Simulation summary

| formula | symmetry | case | functional | remark | result | experimental value |
|---|---|---|---|---|---|---|
| LiAlSe2 | I4/mcm | - | DD-r2SCANH | - | calculated band gap E_g 3.95 eV | LiAlSe2 (Pna21): band gap 3.6 eV (powder, optical band gap) |
| NbB (niobium monoboride) | Pnma, orthorhombic | - | PET-OMAD-S (machine-learned potential) | - | B_0 228 GPa | - |
| DyCoSi₃ | I4mm, tetragonal | on the lattice of DyIrSi3 | DFT-HSE06 | - | net magnetic moment μ 0.99 μB per atom | - |
| LiSc₂NbO₆ | R3, rhombohedral | - | r2SCAN+rVV10 | doubtful | hole eff. mass (directional harmonic avg.) 5.115 m0 | - |
| BiO₂ (dibismuth tetroxide) | C2/c, monoclinic | -0.8% uniaxial strain along [100] | vdW-DF3-opt2 | - | average volume per atom 14.3 Å^3/atom | unstrained BiO2 (C2/c): volume 13.98 Å³/atom (diffraction) |
| Ta₃V₂ | I4/mmm, tetragonal | - | DFT-PBEsol | without LO-TO splitting | highest optical phonon frequency at Γ 232 cm-1 | - |
| kesterite AZTS | - | at 4 GPa | DFT-HSE06 | - | lowest zone-center optical phonon frequency (negative if imaginary) 26.19 cm-1 | - |
| Rb₂K₂BeAsP | R3m, rhombohedral | -3% uniaxial strain along [11-20] | DFT-PBEsol | - | calculated min. direct gap 0.983 eV | - |